SnGeC2 (P3m1), substitutional Al impurity at the Ge site (site 2 of 2), 1 out of 8 / GGA-PBE / unit-cell parameter a: 3.426 Å / lattice parameter c: 11.26 Å / avg. dopant–NN distance (4 neighbors): 2.065 Å / atomic volume change ΔΩ/Ω0: -0.103 %
Hf3S2Se2Te2, substitutional As impurity at the Te site in a sheet, 1 out of 6 / r²SCAN / unit-cell parameter a: 3.734 Å / unit cell dimension b: 19.65 Å / vertical height h between the lowest and highest atoms: 3.836 Å / avg. dopant–NN distance (3 neighbors): 2.617 Å / areal strain based on area per atom: -1.490 %
NaCl-type CaSe / GGA-PBEsol / unit-cell parameter a: 5.876 Å [measured: a = 5.91 Å (rocksalt)]
PdNiBi2 intermetallic (P-3m1) / GGA-PBE / unit-cell parameter a: 4.240 Å / lattice parameter c: 5.527 Å / density: 11.25 g/cm³ / mean nearest-neighbor separation: 2.761 Å / minimum interatomic distance: 2.760 Å
SiSn (R3m), substitutional Ga impurity at the Si site (next to 3 Si and 1 Sn), 25% Ga doping / GGA-PBEsol / unit-cell parameter a: 4.199 Å / lattice parameter c: 42.66 Å / avg. dopant–NN distance (4 neighbors): 2.530 Å / atomic volume change ΔΩ/Ω0: 1.286 %
Ga2TeSe, 2D slab, at an in-plane biaxial strain of +0.5% / GGA-PBE / unit-cell parameter a: 4.000 Å / vertical height h between the lowest and highest atoms: 4.904 Å
RuGeO4 (Cmmm) / GGA-PBEsol / unit-cell parameter a: 6.284 Å / unit cell dimension b: 6.349 Å / lattice parameter c: 3.008 Å / density: 6.576 g/cm³ / mean nearest-neighbor separation: 1.918 Å / minimum interatomic distance: 1.903 Å
zinc chromium oxide (ZnCr2O4) (I41/amd) / r²SCAN / unit-cell parameter a: 5.904 Å / lattice parameter c: 8.251 Å [measured: a = 5.889, c = 8.317 Å (6.9 K, synchrotron X-ray powder diffraction)]